{"compound": "molybdenum nitride MoN", "space_group": "P6_3mc", "system": "from an initial WZ structure", "method": "DFT-PBEsol", "atomic volume [Å^3/atom]": 12}
{"compound": "intermetallic Co2NiSn", "space_group": "Fm-3m", "method": "DFT-PBEsol", "density [g cm⁻³]": 9.820, "mean nearest-neighbour distance [Å]": 2.531, "a [Å]": 5.845, "mean distance between the cobalt site and the 8 closest atoms [Å]": 2.531}
{"compound": "ordered AlP0.5As0.5", "space_group": "P3m1", "system": "at p = 1.5 GPa", "method": "DFT-PBE", "volume strain ε_V [%]": -1.914}
{"compound": "matlockite-type BiOI", "method": "PBE+D3(BJ)", "lowest optical-branch frequency at the BZ center (negative for an imaginary mode) [cm⁻¹]": 51.71, "mean high-frequency relative permittivity": 7.994, "polarization-averaged long-wavelength refractive index": 2.827}
{"compound": "silver nickel fluoride Ag4NiF7", "space_group": "F-43m", "method": "PBE+U", "formation enthalpy [eV per atom]": -1.5}
{"compound": "TiSi2O6", "space_group": "C222", "system": "(001) in-plane biaxial strain of +2%", "method": "rigid-ion Morse (force field)", "atomic volume [Å^3/atom]": 16}
{"compound": "wurtzite ZnO", "space_group": "P6_3mc", "system": "shear strain of +3.6% between the [0001] and [11-20] directions", "method": "DFT-PBE", "remark": "without LO-TO splitting", "highest Γ-point phonon frequency [cm⁻¹]": 510, "experiment": "unstrained ZnO (P63mc): highest zone-centre phonon 551.7 cm⁻¹ (single crystal, 10 K, inelastic neutron scattering)"}
{"compound": "MnTe", "space_group": "Fm-3m", "system": "+1.5% biaxial strain in the (111) plane, other dimensions held", "method": "DFT-r2SCAN", "remark": "not the ground state", "magnetic moment [Bohr magnetons per atom]": 2.4}
{"compound": "delafossite CuRhO2", "space_group": "R-3m", "method": "DFT-PBEsol", "atomic volume [Å^3/atom]": 12, "experiment": "volume 11.71 Å³/atom (diffraction)"}
{"compound": "HfSi3C2Ge2", "space_group": "Pm", "method": "PET-OMat-S (machine-learned potential)", "atomic volume [Å^3/atom]": 15}
{"compound": "hexagonal diamond (C)", "system": "(0001) in-plane biaxial strain of -2%", "method": "SCC-DFTB (tight binding)", "effective mass of electrons [mₑ]": 0.38, "experiment": "unstrained C (diamond, Fd-3m): electron mass 0.386 m_e (single crystal, conductivity, time-resolved cyclotron resonance)"}
{"compound": "lanthanum yttrium aluminum oxide LaY2AlO6", "space_group": "P3m1", "method": "DFT-r2SCAN", "atomic volume [Å^3/atom]": 13}
{"compound": "LiNiO2", "space_group": "Fddd", "method": "DFT-PBEsol", "density [g cm⁻³]": 4.902, "mean nearest-neighbour distance [Å]": 1.934, "a [Å]": 7.905, "length of lattice vector b [Å]": 7.914, "lattice constant c [Å]": 8.459, "mean distance between the nickel site and the 4 closest atoms [Å]": 1.891, "experiment": "LiNiO2 (rhombohedral CsCl2I type, R-3m): density 4.81 g/cm³"}
{"compound": "nickel oxide NiO2", "space_group": "Fd-3m", "method": "LDA+U", "ΔE relative to R-3m [meV/atom]": -4.46}
{"compound": "P", "system": "sheet, +0.8% uniaxial strain along a shortest lattice vector", "method": "DFT-PBEsol", "remark": "without LO-TO splitting", "highest Γ-point phonon frequency [cm⁻¹]": 460}
{"compound": "copper zinc oxide Cu3Zn2O5", "space_group": "R-3m", "method": "MACE-MPA-0 (machine-learned potential)", "atomic volume [Å^3/atom]": 10}
{"compound": "hexagonal NiS", "method": "DFT (LDA)", "near-Fermi-level density of states (DOS, window half-width ≈ 0.2 eV) [states/eV per atom]": 0.654, "average Fermi velocity [10⁵ m/s]": 3.371}
{"compound": "Ag3AsSe3", "space_group": "R3c", "method": "DFT-PBE", "remark": "doubtful", "effective mass of electrons [mₑ]": 0.39}
{"compound": "BiNiO3", "space_group": "R3c", "method": "DFT-r2SCAN", "near-Fermi-level density of states (DOS, window half-width ≈ 0.2 eV) [states/eV per atom]": 0.407}
{"compound": "intermetallic LiAg3", "space_group": "P6_3/mmc", "system": "(0001) in-plane biaxial strain of +1%", "method": "DFT-PBEsol", "calculated E_g [eV]": 0.0}
{"compound": "ordered Sn0.5Ge1.5Pb", "space_group": "I-4m2", "method": "DFT (LDA)", "remark": "doubtful: it includes the strain energy of another functional's geometry", "formation enthalpy [eV per atom]": 0.2}
{"compound": "CaCl2-type CaBr2", "space_group": "Pnnm", "system": "under uniaxial strain of +1% in the [010] direction, other dimensions fixed", "method": "HSE06@PBE", "calculated E_g [eV]": 5.9}
{"compound": "ordered HgS0.5Te0.5", "space_group": "P-4m2", "system": "under uniaxial strain of +1.5% in the [001] direction", "method": "PET-OMAD-S+D3(BJ) (machine-learned potential)", "atomic volume [Å^3/atom]": 29}
{"compound": "ordered In0.5Al0.5As0.5Sb0.5", "space_group": "Pmm2", "method": "DFT-HSE06", "calculated min. direct gap [eV]": 0.536}